## InAlP2 (R3m), under biaxial strain of +3% in the (11-20) plane
LDA results
E_strained − E_unstrained: 19.34 meV atom⁻¹
mean biaxial stress (tension positive): 4.493 GPa

## Zr4Ta4SiGe3 (Amm2)
PBEsol results
near-Fermi-level density of states (DOS, window half-width ≈ 0.4 eV): 0.509 states/eV per atom

## Be4Te3Se (Amm2), under biaxial strain of +3% in the (010) plane
HSE06 results
a: 4.029 Å
length of lattice vector b: 9.346 Å
cell parameter along the c axis: 9.666 Å
crystallographic density D_x: 4.542 g/cm³
mean nearest-neighbour (NN) spacing: 2.370 Å
shortest bond length from Be to its first coordination sphere: 2.294 Å

## Rh2Cu3 (I4/mmm)
r2SCAN results
remark: doubtful
net spin moment: 0.34 μB per atom

## GdSF (P4/nmm)
SevenNet-l3i5+D3(BJ) (machine-learned potential) results
remark: without LO-TO splitting
highest optical phonon frequency at Γ: 357 cm-1

## MgZn3Se4 (P-43m)
LDA results
volume: 22.5 Å^3/atom

## ScAsSSe3 (P1)
optB88-vdW results
hole conductivity effective mass (directional harmonic mean): 0.463 m_e

## TiZrGe (Pmm2)
SevenNet-0 (machine-learned potential) results
bulk modulus K: 117 GPa

## Nb2SSe3 (P3m1)
BEEF-vdW results
near-Fermi-level density of states (DOS, window half-width ≈ 0.2 eV): 0.969 states/eV per atom

## CdSiO3 (Ibam)
HSE06 results
theoretical bandgap: 4.28 eV
measured: CdSiO3 (P21/c): band gap = 5.1 eV (powder, 10 K, synchrotron UV-VUV luminescence excitation edge)

## InGa2P2As (Cm), in the unit cell of InGa2P2Sb
r2SCAN results
mean nearest-neighbour (NN) spacing: 2.465 Å
average distance from the As site to its 4 nearest neighbors: 2.564 Å

## WOCl3 (Cmcm)
r2SCAN+rVV10 results
remark: doubtful: two programs disagree under rVV10
a: 12.04 Å

## PtPdCd (C2/m)
r2SCAN results
near-Fermi-level density of states (DOS, window half-width ≈ 0.2 eV): 0.481 states/eV per atom

## PdSi2 (Fm-3m)
r2SCAN results
a: 5.773 Å
crystallographic density D_x: 5.613 g/cm³
mean nearest-neighbour (NN) spacing: 2.500 Å
mean nearest-neighbour (NN) distance of palladium for a coordination number of 8: 2.500 Å

## V3Au2 (I4/mmm)
PBEsol results
formation energy from the elements: -0.10 eV/atom

## Ti3S2Te4 (P3m1), at 6 GPa
LDA results
volume: 20.2 Å^3/atom

## Li2CdTi6C3 (Cm)
PET-OMat-S (machine-learned potential) results
formation energy from the elements: -0.48 eV/atom

## AlB2-type HfB2 (P6/mmm), +2% uniaxial strain along [1-100], other dimensions held
PET-OMAD-S (machine-learned potential) results
E_strained − E_unstrained: 6.315 meV atom⁻¹
uniaxial tensile stress (negative in compression): 10.43 GPa

## Rb2YbCl4 (I4/mmm)
PET-OMat-S (machine-learned potential) results
elastic stiffness c44: 5.19 GPa
polycrystalline Poisson's ratio ν (Hill average): 0.357
polycrystalline longitudinal sound velocity: 2.760 km/s
v_t (polycrystal): 1.301 km/s
θ_D from elastic constants: 135.8 K

## SiO2 (I-4)
PBEsol results
formation energy from the elements: -2.85 eV/atom
measured: SiO2 (phase not stated): formation enthalpy = -911 kJ/mol (298 K, crystalline)

## LaYRuPd (F-43m)
SCAN results
near-Fermi-level density of states (DOS, window half-width ≈ 0.2 eV): 0.523 states/eV per atom
mean magnitude of the group velocity on the Fermi surface: 4.151 10⁵ m/s

## MgScRh (I4mm)
optPBE-vdW results
bulk modulus K: 73 GPa

## AlSb
HSE06 results
remark: without LO-TO splitting
highest optical phonon frequency at Γ: 320 cm-1
measured: highest zone-centre phonon = 319 cm⁻¹ (infrared reststrahlen reflectivity)

## Cs2TaSI5 (I4mm)
LDA results
formation energy from the elements: -1.35 eV/atom